## AlN in F-43m
PBE+D3 results
computed lowest direct band-gap energy E_dir: 4.067 eV
experiment: AlN (F-43m): smallest direct gap = 5.93 eV (film, spectroscopic ellipsometry)

## PdFePt2Ni4 in Pmmm
PET-OMat-S (machine-learned potential) results
incompressibility: 175 GPa

## Cs3BiSbBr9 in P3m1, [11-20]–[1-100] shear strain: +3.38%
GGA-PBEsol results
hole conductivity effective mass (directional harmonic mean): 1.014 m₀
strain-induced change in total energy: 0.720 meV/atom
shearing stress (τ): 0.183 GPa

## Rb5CuSe3 in P-62m
GGA-PBE results
elastic constant C11: 22.73 GPa
elastic constant C12: 16.72 GPa
elastic constant C13: 0.88 GPa
elastic constant C33: 22.86 GPa
elastic constant C44: -1.07 GPa

## TaSi2C3 in P3m1
rVV10 results
density of electronic states g(E) within roughly 0.2 eV on either side of the Fermi level: 0.394 states/eV per atom

## Pb2SnHgTe4 in Imm2
r²SCAN results
remark: doubtful: it includes the strain energy of another functional's geometry
enthalpy of formation: -0.3 eV per atom

## CdHg3STe3 in Pmm2, under uniaxial strain of +2.25% in the [100] direction
DFT-LDA results
min. optical phonon freq. at Γ (imag. as negative): 19.69 cm⁻¹

## Sc3Al2N5 in Immm, [100]–[001] shear strain: +4.5%
DFT-LDA results
hole conductivity effective mass (directional harmonic mean): 0.406 m₀
strain-induced change in total energy: 8.154 meV/atom
shearing stress (τ): 5.967 GPa

## Ti2PtNiSi4 in Pm, +0.5% equibiaxial strain in (001)
DFT-LDA results
longest Ni bond length in the first coordination shell: 2.369 Å
out-of-plane strain ε⊥ for the (001) orientation: -0.498 %

## K2PdC2 in P-3m1, -0.75% biaxial strain in the (10-10) plane
GGA-PBEsol results
min. optical phonon freq. at Γ (imag. as negative): 52.47 cm⁻¹
average high-frequency dielectric constant: 5.868
n_avg (long-wavelength limit, mean over directions): 2.422

## Ca2AlTaO6 in P4/mmm
SevenNet-0 (machine-learned potential) results
arithmetic mean of the Voigt and Reuss shear moduli: 98.33 GPa
Hill-averaged Young's modulus: 249.7 GPa
elastic constant C11: 373.7 GPa
elastic constant C12: 96.98 GPa
elastic constant C13: 103.6 GPa
elastic constant C33: 282.9 GPa

## BaSrSb4O12 in P2/m, (001) in-plane biaxial strain of -2.25%, no out-of-plane cell relaxation
GGA-PBE results
average nearest-neighbor distance: 2.068 Å
d_min(Ba–first shell): 2.640 Å
longest Ba bond length in the first coordination shell: 2.645 Å

## Tl2La2Sb2O in Imm2
GGA-PBE results
density of electronic states g(E) within roughly 0.2 eV on either side of the Fermi level: 0.274 states/eV per atom

## Mn7PtPd6 in P4/mmm
PW91 results
remark: doubtful: it includes the strain energy of another functional's geometry
enthalpy of formation: -0.3 eV per atom

## YTaCu2Si4 in P4mm
MACE-MPA-0 (machine-learned potential) results
min. optical phonon freq. at Γ (imag. as negative): 96.82 cm⁻¹

## PbSc2B2O7 in R32
GGA-PBE results
enthalpy of formation: -2.6 eV per atom

## TaMoCo6 in P4/mmm
EAM (force field) results
incompressibility: 184 GPa

## TiReSe3Te in P3m1, at 6 GPa
r²SCAN+D3(BJ) results
density of electronic states g(E) within roughly 0.2 eV on either side of the Fermi level: 0.632 states/eV per atom

## Cr2Fe2C in P4/mmm, +2% uniaxial strain along [001], other dimensions held
GGA-PBE results
remark: doubtful: the average over energy may be far from the value at the Fermi level itself, and can even change the other way
density of electronic states g(E) within roughly 0.2 eV on either side of the Fermi level: 0.912 states/eV per atom

## wurtzite aluminum antimonide in P63mc
BLYP results
arithmetic mean of the Voigt and Reuss shear moduli: 28.67 GPa
Hill-averaged Young's modulus: 70.11 GPa
elastic constant C11: 84.30 GPa
elastic constant C12: 25.21 GPa
elastic constant C13: 16.03 GPa
experiment: AlSb (F-43m): shear modulus = 31.9 GPa, Young's modulus = 83 GPa (polycrystal, 298 K)

## LaSb2As3 in P-6m2, +1.5% equibiaxial strain in (10-10)
r²SCAN results
mean atomic volume: 27 A^3/atom

## Ni2CuZn3 in P4/mmm, +1% equibiaxial strain in (110)
PET-OMat-S (machine-learned potential) results
strain-induced change in total energy: 1.408 meV/atom
average in-plane normal stress (+ tensile, − compressive): 1.777 GPa

## W2NbCrN4 in P3m1, -2% equibiaxial strain in (0001)
r²SCAN results
mean atomic volume: 10 A^3/atom

## Zr2CSn MAX phase
GGA-PBEsol results
incompressibility: 140 GPa